Q: What does MACE-MPA-0 (machine-learned potential) give for B2 CoFe [Pm-3m]?
A: The volume per atom is 11.7 Å³ per atom.
In the lab, it shows a volume of 11.66 Å³/atom (diffraction).

Q: What does DFT (LDA) give for the point defect Vac<sub>Ge</sub><sup>0</sup> in a sheet of GeSb<sub>2</sub>Se<sub>2</sub>Te<sub>2</sub> (28-atom cell, from the pure elements)?
A: The energy of formation is 1.25 eV.

Q: What does DFT (LDA) give for a (010)-oriented slab of TaMo (about 9 Å thick ({110} on the underlying cubic axes), with Nb for the outermost Ta)?
A: The electron work function is 4.31 eV.

Task: estimate the optB88-vdW result for hexagonal ordered Hf<sub>0.5</sub>Zr<sub>0.5</sub>N [P-6m2] (remark: doubtful: it includes the strain energy of another functional's geometry).
Answer: formation energy from the elements -1.97 eV per atom

Task: estimate the DFT-PBE result for rhombohedral KGdOSe(11-20) surface [R3m] (7.7 Å film).
Answer: total magnetic moment per atom 1.75 Bohr magnetons per atom

Q: What does DFT-PBE give for a (111)-oriented slab of Ag<sub>2</sub>O (about 11 Å thick)?
A: The ionization potential (IP) is 4.97 eV.

Q: What does DFT-r2SCAN give for the point defect O<sub>F</sub> in zhangpeishanite (BaFCl) (12.5% O)?
A: The lattice constant a is 4.429 Å, the lattice parameter c is 7.177 Å, the mean dopant-site bond length (CN = 4) is 2.675 Å and the change in cell volume per atom is 0.568 %.

Task: estimate the DFT-PBE result for monoclinic NbAs<sub>2</sub>(110) surface [C2/m] (6.2 Å film).
Answer: electron work function 5.02 eV